C9H3FMn2O6 (C2/c): theory against experiment

Volume. Calculations give 11.28 Å³/atom with r2SCAN+rVV10. Experiment gives 11.57 Å³/atom (150 K, diffraction).